* La-Pt-Zn-Ga compound LaPtZnGa in R3m, no. 160: DFT-r2SCAN (remark: doubtful: it includes the strain energy of another functional's geometry) formation energy from the elements -0.78 eV atom⁻¹
* HfTi3Si3Ge in Pm: PET-OMAD-S (machine-learned potential) formation energy from the elements -0.81 eV atom⁻¹
* Pb-Sn compound PbSn in P4/mmm, no. 123: DFT-r2SCAN formation energy from the elements 0.16 eV atom⁻¹
* yttrium scandium indium nitride YScInN₃ in P3m1, no. 156: DFT-r2SCAN (remark: doubtful: it includes the strain energy of another functional's geometry) formation energy from the elements -1.36 eV atom⁻¹
* PbSrHf2O6 in P4mm: DFT-PBE (remark: doubtful) formation energy from the elements -2.97 eV atom⁻¹
* CaAu3 in I4/mmm: PET-MAD-S 1.6 (machine-learned potential) formation energy from the elements -0.57 eV atom⁻¹
* zirconium selenide ZrSe₂ in P6₃/mmc, no. 194: SevenNet-0 (machine-learned potential) (remark: doubtful: it includes the strain energy of another functional's geometry) formation energy from the elements -1.26 eV atom⁻¹
* rhombohedral NbKO₃ in R3m, no. 160: DFT (LDA) formation energy from the elements -3.01 eV atom⁻¹; vs measured: NbKO3 (orthorhombic perovskite, Amm2): formation enthalpy -1336 kJ/mol (powder, 298 K, oxide melt solution calorimetry with thermochemical cycle)
* hafnium telluride HfTe₅, nanosheet: DFT (LDA) (remark: doubtful: it includes the strain energy of another functional's geometry) formation energy from the elements -0.38 eV atom⁻¹
* Sb₃B₅N₈ in Pmm2, no. 25: DFT (LDA) (remark: doubtful: it includes the strain energy of another functional's geometry) formation energy from the elements -0.10 eV atom⁻¹
* Pt₃PdGe₂Si₂ in Pm, no. 6: revPBE formation energy from the elements -0.50 eV atom⁻¹
* GaAlN2 in P3m1: PET-OMAD-S (machine-learned potential) formation energy from the elements -1.05 eV atom⁻¹
* barium strontium titanium oxide Ba₂SrTi₃O₉ in P4/mmm, no. 123: MACE-MPA-0+D3(BJ) (machine-learned potential) formation energy from the elements -3.34 eV atom⁻¹
* Cd₅S₄Se in Immm, no. 71: PET-MAD-S 1.6 (machine-learned potential) formation energy from the elements -0.73 eV atom⁻¹
* aluminum hafnium zirconium carbide Al₄HfZrC₅ in R3m, no. 160: MACE-MPA-0 (machine-learned potential) formation energy from the elements -0.44 eV atom⁻¹
* ZnSnO2 in P4mm: DFT (LDA) formation energy from the elements -1.38 eV atom⁻¹
* tantalum tungsten nitride TaWN₂ in P3m1, no. 156: PET-OMat-S (machine-learned potential) formation energy from the elements -0.42 eV atom⁻¹
* spinel Co3Se4 in Fd-3m: MACE-MPA-0 (machine-learned potential) formation energy from the elements -0.29 eV atom⁻¹; vs measured: Co0.75Se (alloy, γ): formation enthalpy -71.4 kJ/mol (873 K result recalculated to 298 K with estimated heat capacity, isopiestic vapour pressure)
* cubic TiPbO₃ in Pm3̄m, no. 221, relaxed from Pm-3m: MS2 (remark: doubtful: it includes the strain energy of another functional's geometry) formation energy from the elements -2.45 eV atom⁻¹; vs measured: TiPbO3 (P4mm): formation enthalpy -1195 kJ/mol (298 K)
* lithium niobium selenide LiNbSe₃ in P4mm, no. 99: DFT-PBE (remark: doubtful: it relaxed to a cell whose proportions differ from the given one's by over 8%) formation energy from the elements -0.67 eV atom⁻¹
* Pd-Ni compound PdNi₃ in Cmmm, no. 65: WC (remark: doubtful: it includes the strain energy of another functional's geometry) formation energy from the elements 0.06 eV atom⁻¹
* cadmium gallium aluminum selenide CdGaAlSe₄ in I4̄, no. 82: SevenNet-0 (machine-learned potential) formation energy from the elements -0.73 eV atom⁻¹
* Li-Mg-Pb compound Li₂MgPb in Fm3̄m, no. 225: rev-vdW-DF2 formation energy from the elements -0.28 eV atom⁻¹
* yttrium scandium nitride YSc₅N₆ in P2/m, no. 10: DFT (LDA) (remark: doubtful: it includes the strain energy of another functional's geometry) formation energy from the elements -2.24 eV atom⁻¹